Simulation summary

Measurements on SnSe (α, Pnma) find a shear modulus of 16 GPa and a Young's modulus of 39 GPa.
Task: estimate the PBEsol result for rocksalt SnSe (Fm-3m).
Answer: shear modulus (Hill average) 30.88 GPa, Young's modulus (Hill average) 78.71 GPa, elastic constant C11 146.4 GPa, elastic constant C12 14.02 GPa, elastic constant C44 17.49 GPa and highest zone-centre vibration of the computed cell 90.21 cm⁻¹

Task: estimate the PBEsol result for B2 RuZr.
Answer: density of states within about 0.2 eV of the Fermi level 0.313 states/eV per atom, mean Fermi velocity 6.797 10⁵ m/s, shear modulus (Hill average) 86.55 GPa, Young's modulus (Hill average) 226.8 GPa, elastic constant C11 358.7 GPa and elastic constant C12 119.7 GPa

Task: estimate the PBEsol result for CoCuAl3 (P3m1).
Answer: bulk modulus 134 GPa

Measurements on unstrained AlP (zincblende, F-43m) find a band gap of 2.41 eV (298 K, indirect).
Q: What does B3LYP give for cubic AlP ((001)-plane biaxial strain: -2%)?
A: The calculated band gap is 2.91 eV.

As measured, unstrained ZnS (P63mc) has a bulk modulus of 76 GPa (single crystal).
Q: What does PBEsol give for wurtzite ZnS (P63mc) (+0.75% biaxial strain in the (0001) plane)?
A: The bulk modulus is 76 GPa.

Experimentally, unstrained GaP (F-43m) has a band gap of 2.26 eV (approximate).
Q: What does HSE06@PBE give for zincblende GaP ((001)-plane biaxial strain: +0.8%)?
A: The calculated band gap is 2.12 eV.

As measured, RbI (Fm-3m) has a shear modulus of 4.9 GPa (polycrystal, 298 K) and a Young's modulus of 13 GPa (polycrystal, 298 K).
Q: What does PET-OMAD-S (machine-learned potential) give for CsCl-type RbI?
A: The shear modulus (Hill average) is 7.10 GPa, the Young's modulus (Hill average) is 18.02 GPa, the elastic constant C11 is 27.74 GPa, the elastic constant C12 is 5.70 GPa, the elastic constant C44 is 5.24 GPa and the highest zone-centre vibration of the computed cell is 62.94 cm⁻¹.

Task: estimate the PBE result for HfZrN2 (P4/mmm).
Answer: formation energy -1.76 eV/atom

Task: estimate the PBEsol result for BaMg2Sb2 (P-3m1) ((0001)-plane biaxial strain: +0.8%).
Answer: lowest optical phonon at the zone centre (negative if imaginary) 69.20 cm⁻¹, mean lattice thermal conductivity at 300 K 5.950 W/(m K), lattice thermal conductivity across the c axis at 300 K 6.226 W/(m K), lattice thermal conductivity along the c axis at 300 K 5.399 W/(m K) and mean lattice thermal conductivity at 300 K with a single isotope of each element 6.060 W/(m K)

Q: What does r2SCAN give for L12 MgAg3 ((001)-plane biaxial strain: -0.8%)?
A: The calculated band gap is 0.00 eV.

Task: estimate the PBEsol on HSE06 bands + spin-orbit coupling result for ordered Ga0.5Al0.5P (P-4m2) ((001)-plane biaxial strain: +1%) (remark: doubtful).
Answer: electron mobility at 300 K (mean over directions) 389.1 cm²/(V s), electron mobility at 300 K (in the strained plane, on average) 506.1 cm²/(V s) and electron mobility at 300 K (normal to the strained plane) 155.2 cm²/(V s)

Task: estimate the PET-OMat-S (machine-learned potential) result for TiPtSi (F-43m).
Answer: volume 17.1 Å³/atom